First-principles data

DFT (PBE) predicts that a neutral Sn vacancy defect (site 1 of 3) in Sn₃Ge₃N₈ in No. 6 (28-atom cell) (remark: doubtful) has a largest spin moment on one atom of 0.535 μB.
r2SCAN meta-GGA gives a neutral Ge vacancy (site 2 of 2) in SnGe2SiO8 in Imm2 (36-atom cell) (remark: doubtful) a largest spin moment on one atom of 0.800 μB.
DFT (PBE) predicts that a (0 1 0) slab of KEuAu₂Al₂ in No. 8 (4.9 Å film) has a largest spin moment on one atom of 6.869 μB.
r2SCAN meta-GGA predicts that a two-dimensional structure of SnGeRhVTe₆ has a largest spin moment on one atom of 1.896 μB.
revPBE+D3(BJ) gives Cu₂SeO₅ in No. 12 a largest spin moment on one atom of 0.434 μB.
HSE06 hybrid DFT predicts that MnVO4 in Cmmm has a largest spin moment on one atom of 2.656 μB.
DFT-LDA predicts that spinel CoCr2O4 in Fd-3m has a largest spin moment on one atom of 2.580 μB.
r²SCAN+rVV10 predicts that H2CoO2 in C2/m has a largest spin moment on one atom of 2.583 μB.
r2SCAN meta-GGA predicts that HfNbTi₂O₈ in No. 89 has a largest spin moment on one atom of 0.831 μB.
DFT (PBEsol) gives a (1 0 0) slab of MnZnF₂Cl₂ in No. 65 (13.6 Å film) a largest spin moment on one atom of 3.923 μB.
PBE+D2 predicts that a two-dimensional structure of CdCl2-type nickel dichloride (3 layers) has a largest spin moment on one atom of 1.470 μB.
PBE+D3(BJ) gives CuAl2O4 in Fd-3m a largest spin moment on one atom of 0.621 μB.
r²SCAN+rVV10 gives Ba₂MnO₃ in No. 15 (remark: not the ground state) a largest spin moment on one atom of 3.815 μB.
DFT (PBEsol) predicts that a substitutional F impurity at the O site (next to 2 Zr) in HZO (HfZrO₄) in No. 115 (12.5% F) has a largest spin moment on one atom of 0.260 μB.
DFT-LDA predicts that NaCrS2 in P-3m1 has a largest spin moment on one atom of 2.828 μB. As measured, NaCrS2 (R-3m) has an ordered moment of 2.48 μB (for Cr, powder neutron diffraction).
DFT (PBEsol) predicts that LiTbPb in No. 216 has a largest spin moment on one atom of 5.687 μB.
DFT (PBEsol) predicts that ilmenite-type MnGeO3 in R-3 has a largest spin moment on one atom of 4.279 μB. As measured, it has an ordered moment of 4.6 μB (for Mn, 4.2 K, time-of-flight neutron powder diffraction).
DFT (PBEsol) gives P on a lattice site in a sheet of carbon (C) (1 in 32) (remark: doubtful: the result may have an error that comes from the set-up or the analysis) a largest spin moment on one atom of 0.052 μB.
DFT (PBE) predicts that a substitutional Cd impurity at the Al site in Ga₃AlO₆ in No. 146 (1 in 4) has a largest spin moment on one atom of 0.091 μB.
vdW-DF-cx gives a two-dimensional structure of rhombohedral chromium trichloride (2 layers) a largest spin moment on one atom of 2.946 μB.
PBE+U gives CrTaO4 in I41md a largest spin moment on one atom of 2.937 μB.
LDA+U gives GeCrTe3 in R-3 a largest spin moment on one atom of 3.357 μB. Experimentally, it has an ordered moment of 3 μB (layered van der Waals crystal, ferromagnetic, single crystal, for Cr, 10 K, magnetization).
HSE06 hybrid DFT predicts that CoNiO₃ in No. 161 has a largest spin moment on one atom of 1.193 μB.
DFT (PBEsol) gives CsRbKCrF6 in F-43m a largest spin moment on one atom of 2.352 μB.